First-principles data

Crystal; Space group; System; Functional; Remark; Result; lab value
TaIrRhAl; I-4m2; -; PBEsol; -; "lowest optical phonon at the zone centre (negative if imaginary) 123.8 cm⁻¹; resistivity from phonons at 300 K (in the basal plane) 53.19 μΩ cm; resistivity from phonons at 300 K (along c) 16.84 μΩ cm; electron-phonon coupling constant λ 0.292; electrons' mean free path at 300 K 8.382 nm"; -
Cu4SnSiS6; Cm; -3.6% (001) biaxial strain; HSE06; -; computed band gap 1.39 eV; unstrained Cu2Sn0.5Si0.5S3 (alloy, Cc): band gap = 1.4 eV
TaPd2; Immm; uniaxial [001] strain of -0.75%; PBEsol; -; volume 15.2 Å³/atom; unstrained TaPd2 (Immm): volume = 15.36 Å³/atom (diffraction)
C15 TaCr2; -; uniaxial [111] strain of -2%; PET-OMAD-S (machine-learned potential); -; "energy relative to the unstrained cell 1.827 meV/atom; uniaxial stress, positive in tension -2.243 GPa"; -
InGa3SbAs3; Amm2; -; r2SCAN+SOC; doubtful: it includes the strain energy of another functional's geometry; formation energy -0.37 eV/atom; -
CsAgPbF6; P312; -; PBEsol; -; volume 22.3 Å³/atom; -
ZrS3 (zirconium trisulfide); P21/m; -; LDA; -; volume 19.6 Å³/atom; -
SbNTe; P21/c; +3% (001) biaxial strain; GW (G0W0@r2SCAN); -; computed smallest direct gap 1.747 eV; -